{"formula": "Nb2SiO7", "sg": "P2_1", "xc": "r2SCAN+rVV10", "volume [Å³/atom]": 13.2}
{"formula": "Cu3InAlBi3", "sg": "P-1", "case": "no spin", "xc": "r2SCAN+rVV10", "volume [Å³/atom]": 23.4}
{"formula": "Ge3Si", "sg": "P3m1", "xc": "DFT-r2SCAN", "volume [Å³/atom]": 22.0}
{"formula": "CrRuO4", "sg": "I4_1md", "xc": "r2SCAN+U", "volume [Å³/atom]": 10.2}
{"formula": "enargite-type copper selenophosphate", "xc": "DFT-r2SCAN", "volume [Å³/atom]": 20.4, "observed": "volume 20.45 Å³/atom (diffraction)"}
{"formula": "MgMnRhSn", "sg": "I-4m2", "xc": "DFT-r2SCAN", "volume [Å³/atom]": 16.6}
{"formula": "PbBiO2Br (lead bismuth oxybromide)", "sg": "I4mm", "xc": "r2SCAN+rVV10", "volume [Å³/atom]": 20.2}
{"formula": "LaCuSiTe4", "sg": "Pnn2", "xc": "r2SCAN+rVV10", "volume [Å³/atom]": 30.4}
{"formula": "CuHg3AlO5", "sg": "P2_1/c", "xc": "r2SCAN+rVV10", "volume [Å³/atom]": 13.1}
{"formula": "Cu2SnO4", "sg": "P-1", "xc": "r2SCAN+U", "volume [Å³/atom]": 11.9}
{"formula": "Be3B2C", "sg": "Pnma", "xc": "DFT-r2SCAN", "volume [Å³/atom]": 7.5}
{"formula": "Mn2FeAl3", "sg": "P-3m1", "xc": "DFT-PBEsol", "volume [Å³/atom]": 12.1}